Cu2BiAlSe4 (I-42m) by DFT-PBEsol → volume per atom 24.0 Å3/atom
YbRu₃B₂ (ytterbium ruthenium boride) (P6/mmm, No. 191) by DFT-PBEsol → volume per atom 12.8 Å3/atom; vs expt.: volume = 12.89 Å³/atom (diffraction)
BaSrPb₂Zn₂N₄ (Amm2, No. 38) by PET-MAD-S 1.6 (machine-learned potential) → volume per atom 19.5 Å3/atom
Mn₃ZnGe₂ (manganese zinc germanide) (P6/mmm, No. 191) by DFT (r2SCAN) (remark: doubtful) → volume per atom 16.1 Å3/atom
Ce₃Pt₄Ge₂Si₂ (Immm, No. 71), 3 GPa by DFT-PBEsol → volume per atom 18.6 Å3/atom
Cd₃Zn₂STe₄ (Cm, No. 8), 3 GPa by Stillinger-Weber (force field) → volume per atom 28.1 Å3/atom
La₂S₂Te (I4/mmm, No. 139) by MACE-MPA-0 (machine-learned potential) → volume per atom 31.0 Å3/atom
cubic BaPbO₃ (Pm3̄m, No. 221) by LAK → volume per atom 16.4 Å3/atom; vs expt.: BaPbO3 (C2/m): volume = 15.47 Å³/atom (diffraction)
Mg₃PN₃ (P6₃/mmc, No. 194), 3 GPa by SCAN → volume per atom 12.5 Å3/atom
Ga2AlSb2As (C2221) by PET-MAD-S 1.6 (machine-learned potential) → volume per atom 26.8 Å3/atom
hcp Ru (P63/mmc) by GFN1-xTB (tight binding) → volume per atom 14.1 Å3/atom; vs expt.: volume = 13.57 Å³/atom (diffraction)
Zr₃Pt₃Ge₂Si (P6̄2m, No. 189) by DFT (r2SCAN) → volume per atom 16.9 Å3/atom
Pt₅Sn₂ intermetallic (P4/mmm, No. 123), under uniaxial strain of +2% in the [110] direction by SG4 → volume per atom 17.4 Å3/atom
PtZn2Cu4 (R3m) by DFT-PBEsol → volume per atom 12.7 Å3/atom
Cu₄Zr₂Te₅S (Cm, No. 8), biaxial ε∥ = +1.5%, (001) plane by PET-OMAD-S (machine-learned potential) → volume per atom 23.8 Å3/atom
WSeTe (P1̄, No. 2), P1̄ ordering by rev-vdW-DF2 → volume per atom 24.0 Å3/atom
BaBiAsO₆ (P312, No. 149) by DFT-PBEsol → volume per atom 15.4 Å3/atom
Fe₄Co₃Ni intermetallic (Pmmm, No. 47) by DFT (LDA) → volume per atom 10.6 Å3/atom
Cu₂Se₃ (copper selenide) (Cmcm, No. 63), biaxial ε∥ = +0.8%, (010) plane by rev-vdW-DF2 → volume per atom 21.2 Å3/atom
C₄H₄N₈O₂ (P2₁/c, No. 14), under uniaxial strain of +1.2% in the [001] direction by MACE-MPA-0+D3(BJ) (machine-learned potential) → volume per atom 11.1 Å3/atom; vs expt.: unstrained C4H4N8O2 (P21/c): volume = 10.03 Å³/atom (153 K, diffraction)
WCo4 (I4/m) by r2SCAN+rVV10 → volume per atom 11.4 Å3/atom
SrBi2S4 (R-3m), R-3m order with 20% unlike pairs by rev-vdW-DF2 → volume per atom 26.2 Å3/atom
Y₃Os₂Au intermetallic (P4/mmm, No. 123) by DFT-PBEsol → volume per atom 20.1 Å3/atom
ramsdellite TiO2 (Pnma), +3% uniaxial strain along [010] by PET-OMAD-S (machine-learned potential) → volume per atom 11.5 Å3/atom; vs expt.: unstrained TiO2 (Pnma): volume = 11.43 Å³/atom (diffraction)